Simulation summary

- ZrSn₂S₅Se [Cm]: PET-OMat-S+D3(BJ) (machine-learned potential) (remark: without LO-TO splitting) top optical phonon 329 cm⁻¹
- HgZn5S6 [P3m1], Bi substituting for S (site 5 of 6), 1 in 24: BEEF-vdW (remark: doubtful: the moment doesn't fit the electron count, so bands are partly filled on this k-mesh) net spin moment of the cell 0.553 μB, largest spin moment on one atom 0.166 μB
- Pd₄Si, (101)-oriented film, ~9 Å thick, outermost Pd replaced by Ag: HSEsol density of states within about 0.2 eV of the Fermi level 0.264 states/eV per atom
- WRh3 [P63/mmc], In substituting for W, 1 in 6: hybrid DFT (HSE06) substitution energy 0.05 eV
- ordered Sn₀.₈Ge₀.₂SSe, Se_{S}⁰ (site 4 of 5) in a sheet, simulation box of 30 atoms: DFT (r2SCAN) (remark: doubtful) ionization potential 6.55 eV
- Ca4Zn3In [I4/mmm], (100) surface, 10.4 Å film: N12 (remark: doubtful: it includes the strain energy of another functional's geometry) surface energy 0.75 J/m²
- VIr₈ [I4/mmm]: DFT (r2SCAN) density of states within about 0.4 eV of the Fermi level 0.864 states/eV per atom
- Ti₄Ni₃ [R-3], Hf_{Ti} (site 1 of 3), substitution level 1/16: DFT (r2SCAN) density of states within about 0.4 eV of the Fermi level 1.199 states/eV per atom
- Cs₂KCrBr₆ [Fm-3m], V_{Br}⁰, simulation box of 30 atoms: DFT (r2SCAN) net spin moment of the cell 10 μB, largest spin moment on one atom 3.632 μB
- Zr₃AlS [Cmcm], Al_{S}⁰, 30-atom supercell, elemental reference states: hybrid DFT (HSE06) (remark: doubtful: it includes the strain energy of another functional's geometry) defect formation energy 4.95 eV
- ordered Sc₀.₄Ga₀.₂Al₀.₄N [R-3m], C_{N} (next to 3 Ga and 3 Sc), 5% C doping: hybrid DFT (HSE06) (remark: doubtful: the cell isn't fully relaxed) computed widest gap near the Fermi level 1.992 eV, computed gap between filled and empty levels 0.000 eV
- SrGeV₂O₈ [C2/m], (1 1 0) facet, film thickness 9.2 Å: SCAN+rVV10 computed band gap 2.99 eV
- ScAg₂CoF₇ [Imma]: HISS (remark: not the ground state) largest spin moment on one atom 2.739 μB
- chalcopyrite-type ZnSiP₂, Ni_{Zn}, substitution level 1/8: WC (remark: doubtful: the moment doesn't fit the electron count, so bands are partly filled on this k-mesh) computed widest gap near the Fermi level 0.736 eV, computed gap between filled and empty levels 0.000 eV [experiment: ZnSiP2 (chalcopyrite, I-42d): band gap 2.1 eV (earlier experiments on single crystals)]
- Ga2AlBAs4 [R3m], (11-20) surface, 5.8 Å film: sX-LDA computed band gap 0.50 eV
- Rb₂PbO₃ [Pnma]: PBEsol+D3 (remark: doubtful: it includes the strain energy of another functional's geometry) energy of formation -1.38 eV per atom